First-principles data

* MnCuZn6 [#123]: WC magnetization M 0.38 Bohr magnetons per atom
* orthorhombic CuGeO3 [Pmma], +1% biaxial strain in the (001) plane, other dimensions held: HSE03 (remark: not the ground state) magnetization M 0.20 Bohr magnetons per atom
* MnS2 [#166], (0001) in-plane biaxial strain of +3.6%: HSE magnetization M 1.00 Bohr magnetons per atom
* CoC2N2S2 [C2/m], at 2 GPa: PBEsol+SOC magnetization M 0.14 Bohr magnetons per atom
* Sr2MnO3 [#71]: rMS-RPBEl magnetization M 0.56 Bohr magnetons per atom
* Mg2CoZn2Cd [#12]: DFT-LDA magnetization M 0.00 Bohr magnetons per atom
* FeGa2Se4 [#111]: HSE12s (remark: not the ground state) magnetization M 0.57 Bohr magnetons per atom
* TiNb2Mn3 [#123], ε_[100] = -1%, uniaxial: r²SCAN-L magnetization M 0.06 Bohr magnetons per atom
* Ta5Fe [#123], (100) in-plane biaxial strain of -2.4%: HSEsol magnetization M 0.08 Bohr magnetons per atom
* CrHfAs2 [#164], (0001) in-plane biaxial strain of +1%: HSEsol magnetization M 0.00 Bohr magnetons per atom
* MnCo4 [#87]: HISS (remark: doubtful: it relaxed to a cell whose proportions differ from the given one's by over 8%) magnetization M 2.44 Bohr magnetons per atom
* tetragonal rutile VO2, ε_[110] = +2%, uniaxial: PBEsol+SOC magnetization M 0.33 Bohr magnetons per atom
* Co6N [P-31m]: HSE magnetization M 1.75 Bohr magnetons per atom
* VCu3 [#139], fixed VNi3 cell: HSE magnetization M 0.61 Bohr magnetons per atom
* Zr2CrMn2Fe [#12]: vdW-DF-cx (remark: doubtful) magnetization M 0.53 Bohr magnetons per atom
* MnPtCu2 [I4/mmm]: MGGAC magnetization M 1.10 Bohr magnetons per atom
* MnNi5 [#65]: GGA-PBEsol magnetization M 0.99 Bohr magnetons per atom
* full-Heusler MnFe2Si, applied [110]–[001] shear of +3.6%: r²SCAN magnetization M 0.75 Bohr magnetons per atom; vs lab value: unstrained MnFe2Si (Fm-3m): saturation moment per atom = 0.65 μB (magnetization)
* K3MgCoBiO6 [#5]: HSE magnetization M 0.25 Bohr magnetons per atom
* SrMn2Sb2 [P-3m1], -2% biaxial strain in the (0001) plane: HSE (remark: not the ground state; doubtful: it relaxed to a cell whose proportions differ from the given one's by over 8%) magnetization M 2.00 Bohr magnetons per atom
* τ-MnAl [#123]: AM05 magnetization M 1.13 Bohr magnetons per atom
* MoPd6Al [#123]: DFT-LDA magnetization M 0.00 Bohr magnetons per atom
* FeMn2CoAl2 [I4/mmm]: MS-PBEl magnetization M 1.47 Bohr magnetons per atom
* TaVIr2O8 [#71], (001) in-plane biaxial strain of -1%: GGA-PBEsol magnetization M 0.07 Bohr magnetons per atom
* CoCuCrS4 [#16]: r²SCAN+rVV10 (remark: doubtful) magnetization M 0.29 Bohr magnetons per atom
* Mg3NiO4 [#221], ε_[110] = +3%, uniaxial: r²SCAN magnetization M 0.00 Bohr magnetons per atom
* Co2Pt8ZnCd [#139]: PBEsol+SOC magnetization M 0.43 Bohr magnetons per atom
* Mn2RhB2 [#65], applied [010]–[001] shear of +4.5%: DFT-LDA magnetization M 0.95 Bohr magnetons per atom
* CoNi8 [#139]: DFT-LDA magnetization M 0.72 Bohr magnetons per atom
* FePtCu2 [#99], fixed FeNiCu2 cell: HSE magnetization M 0.84 Bohr magnetons per atom
* MnCu4In [#216], ε_[110] = +1%, uniaxial: DFT-LDA magnetization M 0.66 Bohr magnetons per atom
* MgMn2HgTe4 [Pm]: GGA-PBEsol (remark: not the ground state) magnetization M 1.25 Bohr magnetons per atom